First-principles data

Q: What does r²SCAN give for Ti5Ge3 in No. 193?
A: The plasma energy (a) is 2.1 eV and the plasma energy (c) is 2.9 eV.

Q: What does PBEsol+SOC give for sudburyite (PdSb)?
A: The plasma energy is 6.6 eV, the root mean square Fermi speed is 0.86 ×10⁶ m/s, the coupling weighted logarithmic mean phonon energy is 9.1 meV, the coupling weighted root mean square phonon energy is 12 meV, the lambda times mean square phonon energy is 69 meV² and the phonon energy below which half of lambda lies is 8.0 meV.

Q: What does PBEsol+SOC give for Pt2CuIn in No. 123?
A: The plasma energy is 4.7 eV, the root mean square Fermi speed is 0.69 ×10⁶ m/s, the states of both spins at Fermi level is 0.27 per eV per atom, the electron phonon coupling lambda is 0.15, the transport electron phonon coupling is 0.16 and the phonon energy below which half of the transport coupling lies is 12 meV.

Q: What does r²SCAN give for BaMg6Ag4 in P-6m2?
A: The plasma energy (a) is 3.9 eV and the plasma energy (c) is 5.7 eV.

Q: What does r²SCAN give for ZnTi4N3 in No. 194?
A: The plasma energy (a) is 3.4 eV and the plasma energy (c) is 2.6 eV.

Task: estimate the r²SCAN result for HoNi4B in P6/mmm.
Answer: plasma energy 3.7 eV, root mean square Fermi speed 0.42 ×10⁶ m/s, states of both spins at Fermi level 0.36 per eV per atom, electron phonon coupling lambda 0.23, transport electron phonon coupling 0.23 and phonon energy below which half of the transport coupling lies 16 meV

Task: estimate the PBEsol+SOC result for WRu3 in P-6m2.
Answer: plasma energy 6.8 eV, root mean square Fermi speed 0.48 ×10⁶ m/s, states of both spins at Fermi level 1.06 per eV per atom, electron phonon coupling lambda 0.74, transport electron phonon coupling 0.74 and phonon energy below which half of the transport coupling lies 20 meV

Q: What does r²SCAN give for C49-TiSi2?
A: The plasma energy is 3.3 eV, the root mean square Fermi speed is 0.49 ×10⁶ m/s, the states of both spins at Fermi level is 0.25 per eV per atom, the electron phonon coupling lambda is 0.20, the transport electron phonon coupling is 0.19 and the phonon energy below which half of the transport coupling lies is 37 meV.
Experiment gives TiSi2 (Fddd) a plasma energy of 4.2 eV (Drude fit to optical constants).

Task: estimate the r²SCAN result for CaIrGe3 in I4mm.
Answer: plasma energy 4.2 eV, root mean square Fermi speed 0.65 ×10⁶ m/s, states of both spins at Fermi level 0.31 per eV per atom, electron phonon coupling lambda 0.49, transport electron phonon coupling 0.47 and phonon energy below which half of the transport coupling lies 14 meV

Task: estimate the GGA-PBEsol result for Ti5As3 in Pnma.
Answer: plasma energy 1.6 eV, root mean square Fermi speed 0.15 ×10⁶ m/s, states of both spins at Fermi level 0.72 per eV per atom, electron phonon coupling lambda 0.61, transport electron phonon coupling 0.60 and phonon energy below which half of the transport coupling lies 18 meV

Task: estimate the GGA-PBEsol result for EuPd2P2 in No. 139.
Answer: plasma energy (carriers by spin, each) 2.5 eV, states at Fermi level (carriers by spin, each) 0.26 per eV per atom, electron phonon coupling lambda (carriers by spin, each) 0.22 and transport electron phonon coupling (carriers by spin, each) 0.25

Q: What does r²SCAN give for CrB-type SrGe in Cmcm?
A: The plasma energy (a) is 2.5 eV, the plasma energy (b) is 1.5 eV and the plasma energy (c) is 3.4 eV.

Task: estimate the r²SCAN result for ScCuGa2 in No. 63.
Answer: plasma energy 4.2 eV, root mean square Fermi speed 0.53 ×10⁶ m/s, states of both spins at Fermi level 0.37 per eV per atom, electron phonon coupling lambda 0.33, transport electron phonon coupling 0.35 and phonon energy below which half of the transport coupling lies 16 meV

Task: estimate the r²SCAN result for YCu in No. 221.
Answer: plasma energy 5.4 eV, root mean square Fermi speed 0.65 ×10⁶ m/s, states of both spins at Fermi level 0.53 per eV per atom, electron phonon coupling lambda 0.42, transport electron phonon coupling 0.49 and phonon energy below which half of the transport coupling lies 8.9 meV

Task: estimate the GGA-PBEsol result for TbMn6Ge6 in P6/mmm.
Answer: plasma energy (carriers by spin, each) 1.1 eV, states at Fermi level (carriers by spin, each) 0.17 per eV per atom, electron phonon coupling lambda (carriers by spin, each) 0.16 and transport electron phonon coupling (carriers by spin, each) 0.15

Q: What does r²SCAN give for Sc4Rh7Ge6 in No. 229?
A: The plasma energy is 2.9 eV, the root mean square Fermi speed is 0.32 ×10⁶ m/s, the coupling weighted logarithmic mean phonon energy is 19 meV, the coupling weighted root mean square phonon energy is 21 meV, the lambda times mean square phonon energy is 130 meV² and the phonon energy below which half of lambda lies is 19 meV.

Task: estimate the PBEsol+SOC result for Zr6CuBi2 in No. 189.
Answer: plasma energy 2.7 eV, root mean square Fermi speed 0.26 ×10⁶ m/s, states of both spins at Fermi level 0.88 per eV per atom, electron phonon coupling lambda 0.37, transport electron phonon coupling 0.42 and phonon energy below which half of the transport coupling lies 15 meV

Task: estimate the r²SCAN result for CaScPt2 in No. 123.
Answer: plasma energy 6.3 eV, root mean square Fermi speed 0.81 ×10⁶ m/s, states of both spins at Fermi level 0.44 per eV per atom, electron phonon coupling lambda 0.23, transport electron phonon coupling 0.26 and phonon energy below which half of the transport coupling lies 8.0 meV

Task: estimate the r²SCAN result for Sm2InGe2 in P4/mbm.
Answer: plasma energy 3.5 eV, root mean square Fermi speed 0.52 ×10⁶ m/s, states of both spins at Fermi level 0.41 per eV per atom, electron phonon coupling lambda 0.54, transport electron phonon coupling 0.55 and phonon energy below which half of the transport coupling lies 11 meV

Task: estimate the r²SCAN result for BaAl2Si2 in No. 139.
Answer: plasma energy (a) 3.0 eV and plasma energy (c) 2.7 eV

Task: estimate the r²SCAN result for Y2NiCu3Ga4 in No. 115.
Answer: plasma energy (a) 5.7 eV and plasma energy (c) 4.1 eV

Q: What does PBEsol+SOC give for Zr5Sn3N in No. 193?
A: The plasma energy is 2.5 eV, the root mean square Fermi speed is 0.29 ×10⁶ m/s, the states of both spins at Fermi level is 0.52 per eV per atom, the electron phonon coupling lambda is 0.36, the transport electron phonon coupling is 0.38 and the phonon energy below which half of the transport coupling lies is 15 meV.

Q: What does r²SCAN give for Ca2CuAl3 in No. 194?
A: The plasma energy is 3.6 eV, the root mean square Fermi speed is 0.55 ×10⁶ m/s, the states of both spins at Fermi level is 0.33 per eV per atom, the electron phonon coupling lambda is 0.25, the transport electron phonon coupling is 0.26 and the phonon energy below which half of the transport coupling lies is 24 meV.

Task: estimate the r²SCAN result for YbZn2Sb2 in P-3m1.
Answer: plasma energy 1.7 eV, root mean square Fermi speed 0.37 ×10⁶ m/s, states of both spins at Fermi level 0.19 per eV per atom, electron phonon coupling lambda 0.12, transport electron phonon coupling 0.18 and phonon energy below which half of the transport coupling lies 5.7 meV